Calculated properties

compound; space group; theory; volume [Å3/atom]; observed
LaRh₆As₄; P6̄m2; r²SCAN; 16; -
CuP₁₅; P2₁/c; HSEsol; 22; -
BaLa₃Sb₃; R3c; r2SCAN+rVV10; 34; -
Zr2SiAsSeS; P-4m2; r²SCAN; 18; -
Lu2NiGe6; C2/m; r²SCAN; 18; -
Pb₁₆PdZr₁₅O₄₈; R3; HSE; 14; -
wulfenite (lead molybdenum oxide); -; r²SCAN; 15; volume 14.90 Å³/atom (diffraction)
Na₂MgSiS₄; I4̄2m; r2SCAN+rVV10; 20; -
Pb₅ThHf₄O₁₅; R3c; r²SCAN; 15; -
Mg₂CdZn₇Te₂O₁₆; C222₁; HSE; 11; -
Ca₂₇Mn₄SnO₃₂; Cmmm; r2SCAN+U; 14; -
SrHg₄TeS₄; C2; r2SCAN+rVV10; 27; -